Simulation summary

tetragonal AuRb5I4 (space group I4/mmm), biaxially strained by +0.5% in the (001) plane by HISS => computed VBM–CBM gap 3.6 eV
hexagonal Ti3Nb3Ge2Si (space group P-62m) by PBEsol => computed VBM–CBM gap 0.0 eV
orthorhombic CuIr3 (space group Pmmm) by HSE03 => computed VBM–CBM gap 0.0 eV
orthorhombic Sn2BiNaO6 (space group Imm2) by PBEsol => computed VBM–CBM gap 2.2 eV
cubic AuFe4Hf (space group F-43m) by PBEsol+DMFT => computed VBM–CBM gap 0.0 eV
rhombohedral GaAl6N3As4 (space group R3m) by GAM => computed VBM–CBM gap 0.0 eV
cubic manganese hexafluorotitanate (space group Fm-3m), +2% strain along [111], no Poisson relaxation by PBEsol => computed VBM–CBM gap 1.3 eV
orthorhombic RhCu3 (space group Immm) by AM05 => computed VBM–CBM gap 0.0 eV
orthorhombic Ga3NPAs (space group Imm2), lattice fixed to that of Al3NPAs by MN15-L => computed VBM–CBM gap 0.4 eV
ZnBi2SnO6 (space group R3) by evGW@r2SCAN => computed VBM–CBM gap 4.5 eV
HfPd6Cd (space group P4/mmm) by r2SCAN => computed VBM–CBM gap 0.0 eV
trigonal Sn6STe5 (space group P-3m1), at 1 GPa by PBEsol => computed VBM–CBM gap 0.0 eV
Ga2AlN3 (space group I-4m2), -1.5% biaxial strain in the (110) plane by DD-RSH-CAM => computed VBM–CBM gap 4.4 eV; vs observed: Ga2AlN3 (alloy, P63mc): band gap = 4.09 eV (film, photoluminescence peak)
Cd4Zn3S5Te2 (space group R3m), +1% biaxial strain in the (0001) plane, other dimensions held by HISS => computed VBM–CBM gap 0.9 eV
tetragonal Tl2FrCl3 (space group I4/mmm) by HSE06 => computed VBM–CBM gap 4.1 eV
orthorhombic Ti2Mg2SrO7 (space group Imm2) by DD-r2SCANH+SOC => computed VBM–CBM gap 4.5 eV